formula & symmetry & system & method & calculated band gap [eV] & lab value \\
\hline
TiSn2S6 & P-3m1 & -0.8% biaxial strain in the (0001) plane & PBE+D3(BJ) & 0.41 & - \\
GeSi3O8 & P321 & +2% biaxial strain in the (0001) plane, other dimensions held & HSE06@PBE & 6.36 & - \\
Li3PS2Se2 & Fmm2 & -4.5% uniaxial strain along [001], other dimensions held & DFT (PBE) & 1.64 & - \\
In3PAs2 & C222 & - & HSE06 hybrid DFT & 0.70 & In3PAs2 (alloy, F-43m): band gap = 0.7 eV (0 K, transmission edge and photoluminescence) \\
HfTi2O5 & #8 & biaxially strained by +2.4% in the (001) plane & GFN1-xTB (tight binding) & 0.00 & - \\
chalcopyrite InLiTe2 & - & - & HSE06 hybrid DFT & 2.14 & band gap = 1.5 eV (tetragonal, direct) \\
ZnHg2S3 & #5 & at the lattice parameters of Hg2ZnSe3 & HSE06@PBE & 2.12 & - \\
CuAu-type GaInP2 & - & - & PBE0 & 2.69 & GaInP2 (alloy, F-43m): band gap = 1.9 eV (295 K) \\
Fe2Ni2N & P4/mmm & +2.4% biaxial strain in the (001) plane & DFT (PBEsol) & 0.00 & - \\
Zn2SSe & #156 & biaxially strained by -1.6% in the (0001) plane & HSE06 hybrid DFT & 2.62 & - \\
NbW2HfC4 & #25 & - & DFT (PBE) & 0.00 & - \\
cubic HgCsCl3 & - & -1.5% axial strain in the [110] direction & r2SCAN meta-GGA & 0.00 & - \\
B2 CsBr & - & under 1 GPa pressure & GW (G0W0@PBE) & 6.68 & CsBr (Pm-3m) at ambient pressure: band gap = 7.3 eV \\
ZnGeO2 & P4/nmm & - & rev-vdW-DF2 & 1.23 & - \\
PbHfO3 & Pbam & - & WC & 2.61 & band gap = 3.4 eV (perovskite, optical measurement) \\
GaB3P4 & #215 & ordered, space group P-43m & DFT (PBEsol) & 0.28 & - \\